Simulation summary

HfTi2SiO8 in Pmmm, at 2.5 GPa / DFT-r2SCAN / conduction-band effective mass: 1.03 m₀
GeSi2N4 in No. 9, ε_[010] = -0.8%, uniaxial / PET-MAD-S 1.6+D3(BJ) (machine-learned potential) / mean atomic volume: 10.0 Å3/atom
L12 PdNi3 in Pm-3m / EAM (force field) / Hill shear modulus: 62.60 GPa / E_VRH: 165.8 GPa / second-order elastic constant C11: 204.1 GPa / second-order elastic constant C12: 133.6 GPa / second-order elastic constant C44: 91.95 GPa / Hill-averaged Poisson ratio: 0.324
Mg3Zn4O7 in No. 160, -1% equibiaxial strain in (11-20) / DFT-PBE / mean atomic volume: 12.2 Å3/atom
layered perovskite K2NiF4 / DFT-PBE (remark: not the ground state) / magnetic moment per atom: 0.29 μ_B/atom
Ca3Ga8 in No. 71, +1% equibiaxial strain in (001) / DFT-PBEsol / mean atomic volume: 21.1 Å3/atom
YAlO3 in R32 / DFT-PBE / mean atomic volume: 11.7 Å3/atom; vs experiment: YAlO3 (P63/mmc): volume 12.34 Å³/atom (diffraction)
MnNbO4 in I-4m2 / vdW-DF-C09 / enthalpy of formation: -2.36 eV per atom
Ge3C2Si in No. 194 / DFT-r2SCAN (remark: without LO-TO splitting) / highest optical phonon frequency at Γ: 401 cm-1
TaRu in No. 123, -2% equibiaxial strain in (001) / MACE-MPA-0 (machine-learned potential) / mean atomic volume: 15.7 Å3/atom; vs experiment: unstrained TaRu (P4/mmm): volume 15.79 Å³/atom (diffraction)
InS, two-dimensional (2D) nanosheet, uniaxially strained in-plane by +3.2%, normal to a shortest lattice vector / DFT-r2SCAN / strain energy: 6.048 meV per atom / uniaxial stress (tension positive): 1.844 N/m
AgCuAu in No. 107, at p = 16 GPa / WC / average DOS within approximately ±0.2 eV of the Fermi level: 0.284 states/eV per atom / Fermi-surface average of vF: 10.69 10⁵ m/s
Si in No. 12, ε_[100] = +2.4%, uniaxial / DFT-PBE / mean atomic volume: 21.6 Å3/atom; vs experiment: unstrained Si (Fd-3m): volume 20.02 Å³/atom (298 K, diffraction)
SbInSe2Te in No. 160 / PBE+D3(BJ) (remark: doubtful) / unit-cell edge length c: 28.02 Å
Na2Bi2S3Se in No. 44 / HSE06@PBE / calculated band gap Eg: 1.13 eV
LiCuBr2 in No. 31, using the LiCuCl2 cell parameters / HSEsol / calculated band gap Eg: 3.01 eV